formula  space group  system  functional  remark  mean atomic volume [A^3/atom]  measured
NbSn2Se2S4  C2/m  +1.5% biaxial strain parallel to (001)  HSE06+D3(BJ)  -  22.5  -
Ni2Cu5  C2/c  -  DFT-r2SCAN  -  11.1  -
Be2Zn5S7  R3m  +2% biaxial strain parallel to (0001)  DFT-HSE06  -  18.9  -
YCo2Si2  I4/mmm  at 20 GPa  PET-MAD-S 1.6 (machine-learned potential)  -  12.9  -
Fe5Pt4Ni  P4/mmm  -0.75% uniaxial deformation along [001]  EAM (force field)  -  12.4  -
Cd2STe  R3m  R3m order with 38% unlike pairs  DFT-HSE06  -  30.2  -
sodium bismuth titanate  C2/c  -  AM05  -  15.5  -
alpha-lead dioxide  -  -1.6% uniaxial deformation along [100]  DFT-r2SCAN  -  13.8  unstrained PbO2 (Pbcn): volume = 13.49 Å³/atom (diffraction)
Ba2LaRuO6  R-3  +0.8% uniaxial deformation along [1-100]  SevenNet-l3i5 (machine-learned potential)  -  16.2  unstrained Ba2LaRuO6 (P-1): volume = 15.59 Å³/atom (diffraction)
SnCd2S2Se  I4mm  +1.5% biaxial strain parallel to (110)  DFT-PBEsol  -  22.3  -
Cs3RbOI2  Immm  +1% biaxial strain parallel to (001)  DFT-r2SCAN  -  46.4  -
HgTe  F-43m  -3% biaxial strain in the (110) plane  PET-MAD-S 1.6 (machine-learned potential)  -  34.5  unstrained HgTe (F-43m): volume = 33.85 Å³/atom (diffraction)
VWB4  Pmmm  -1% uniaxial deformation along [100]  HISS+SOC  -  8.0  -
nickel disilicide  Pnnm  -  DFT-r2SCAN  -  13.4  NiSi2 (Fm-3m): volume = 13.17 Å³/atom (diffraction)
Sr3PtAl2InGe2  Amm2  -  DFT-PBEsol  -  23.0  -
C38H22  P21/c  -  HSE06+D3  -  10.5  volume = 10.64 Å³/atom (173 K, diffraction)
Mo2Cr3C2  C2/m  -1.2% uniaxial deformation along [100]  DFT-HSE06  -  10.2  -
zirconium triselenide  P21/m  -  DFT (LDA)  -  22.2  volume = 23.89 Å³/atom (diffraction)
Pd4CoNiIn6  I4/mmm  -  r2SCAN+rVV10  -  16.5  -
ScPdGa  P63/mmc  -  DFT-r2SCAN  -  17.1  -
Li2SnF6  P-31m  -  BLYP  -  11.8  -
Hf4ZrRh  P4/mmm  +0.5% uniaxial strain along [001]  DFT-PBEsol  -  20.0  -
YZrFeGe2  C2/m  -  DFT-PBEsol  -  17.7  -
B2 PdAl  Pm-3m  +0.8% biaxial strain parallel to (001)  DFT-HSE06  doubtful: the k-mesh, or the interpolation on it, may be too coarse  14.3  -
CaLu2O4  Fd-3m  -  SevenNet-0 (machine-learned potential)  -  15.1  CaLu2O4 (Pnma): volume = 13.29 Å³/atom (diffraction)
Cd4HgSTe4  R3m  -  r2SCAN+SOC  -  33.1  -
IrNi5  P-62m  -0.75% biaxial strain parallel to (0001)  MACE-MPA-0 (machine-learned potential)  -  11.5  -
C14H20CuF12N2O2  P2/c  -  DFT (LDA)  -  8.9  volume = 10.31 Å³/atom (295 K, diffraction)
K5HBr4  R-3m  -  PET-MAD-S 1.6 (machine-learned potential)  -  33.6  -
Cd2Zn4STe2Se3  Cm  -1% biaxial strain parallel to (001)  PET-MAD-S 1.6 (machine-learned potential)  -  25.7  -
La2Pt2SiGe3  Amm2  +1.5% uniaxial deformation along [001]  DFT-PBEsol  -  20.4  -
Cr6Al2GaB6  C2/m  -  SevenNet-0 (machine-learned potential)  -  9.6  -